{"compound": "Ag₂GeMgO₄", "space_group": "I4̄", "method": "AFQMC on the volume (with the RPA's size correction)", "auxiliary-field QMC bulk modulus B [GPa]": 99.3, "volume from auxiliary-field quantum Monte Carlo [Å³/atom]": 13.76, "relative AFQMC correction to the equilibrium volume [%]": 0.2}
{"compound": "L10 FeNi", "space_group": "P4/mmm", "method": "DFT (r2SCAN)", "E_form [eV/atom]": -0.10}
{"compound": "Pt₈Zr", "space_group": "I4/mmm", "system": "(110) facet", "method": "DFT (r2SCAN)", "surface energy [J/m2]": 1.88}
{"compound": "PbS₃", "space_group": "P2₁/m", "method": "r²SCAN+rVV10", "mass per unit volume [g/cc]": 4.95, "E_compound − E_competing phases [meV atom⁻¹]": 84, "E_coh per atom [eV/atom]": 3.33}
{"compound": "GeS₄Si", "space_group": "I4̄", "method": "DFT (r2SCAN)", "calculated band gap [eV]": 2.79}
{"compound": "MnCoAl2", "space_group": "P4/mmm", "method": "DFT (r2SCAN)", "mass per unit volume [g/cc]": 5.62, "E_compound − E_competing phases [meV atom⁻¹]": 20, "E_coh per atom [eV/atom]": 4.20, "DOS at EF [per eV per atom]": 0.33}
{"compound": "AgO₅TeV", "space_group": "P2₁/c", "method": "r²SCAN+U", "volume per atom [Å³/atom]": 13.9}
{"compound": "BGe₂V₅", "space_group": "I4/mcm", "method": "DFT (r2SCAN)", "volume per atom [Å³/atom]": 12.4}
{"compound": "AlCoFe₂", "space_group": "Immm", "method": "the RPA on formation and cohesion (on r²SCAN's orbitals)", "E_coh (RPA) [eV/atom]": 4.15}
{"compound": "BaCa₂Sb₂", "space_group": "P3̄m1", "method": "r²SCAN+rVV10", "K0 [GPa]": 33}
{"compound": "orthorhombic CrLuO₃", "method": "hybrid DFT (HSE06)", "volume per atom [Å³/atom]": 10.6}
{"compound": "Fe₃GaLi₄O₈", "space_group": "P4̄m2", "method": "r²SCAN+U", "E_form [eV/atom]": -2.02}
{"compound": "C54 Si₂Ti", "system": "(011) facet", "method": "DFT (r2SCAN)", "surface energy [J/m2]": 2.01}
{"compound": "NaO₆SbTe", "space_group": "Imma", "method": "DFT (r2SCAN)", "magnetization M [μB/atom]": 0.00}
{"compound": "Ti3InO", "space_group": "Pm-3m", "method": "DFT (r2SCAN)", "remark": "the magnetic order is undecided", "magnetization M [μB/atom]": 0.62}
{"compound": "H₈K₂Mg₃", "space_group": "C2/m", "method": "DFT (r2SCAN)", "E_form [eV/atom]": -0.30}
{"compound": "cubic BaO₃Sn", "method": "AFQMC on cohesion (with the RPA's size correction)", "cohesive energy from auxiliary-field quantum Monte Carlo [eV/atom]": 5.22, "correlation share of E_coh [%]": 41.3}
{"compound": "C₃SbTi₄", "space_group": "R3̄m", "method": "DFT (r2SCAN)", "remark": "the magnetic order is undecided", "magnetization M [μB/atom]": 0.07}
{"compound": "Fe₅Sb₄", "space_group": "Imm2", "method": "PBEsol+DMFT at 600 K with a fixed double counting", "percentage of magnetic-ion-derived states at the poorer edge of the DMFT gap Eg, reported as 0 if Eg is zero or set by a wide band [%]": 0.00}
{"compound": "alpha-ZnP2O6", "space_group": "C2/c", "method": "r²SCAN+rVV10", "volume per atom [Å³/atom]": 11.2, "expt.": "volume = 11.31 Å³/atom (diffraction)"}
{"compound": "PbY2F8", "space_group": "C2/m", "method": "DFT (r2SCAN)", "E_form [eV/atom]": -3.95}
{"compound": "westerveldite (AsFe)", "system": "double counting: fixed, bands: pbesol, kelvin: 600", "method": "PBEsol+DMFT at 600 K with no U on the anions and a fixed double counting, paramagnetic", "band gap of the paramagnetic state from DMFT [eV]": 0.0, "DMFT mass renormalization": 1.94, "Sommerfeld constant per formula unit calculated within DMFT [mJ/(mol K²)]": 16.0, "largest dynamically screened local magnetic moment along a single axis in the paramagnetic phase (DMFT) [μB]": 0.68, "largest DMFT instantaneous local moment m_inst along the spin quantisation axis [μB]": 1.83, "expt.": "AsFe (Pnma): band gap = 0 eV (metallic, no gap)"}
{"compound": "CsSb2S4", "space_group": "P-1", "method": "DFT (r2SCAN)", "magnetization M [μB/atom]": 0.00}
{"compound": "LaMgNi4", "space_group": "F-43m", "system": "(111) surface, no spin", "method": "r²SCAN+rVV10", "surface energy [J/m2]": 1.74}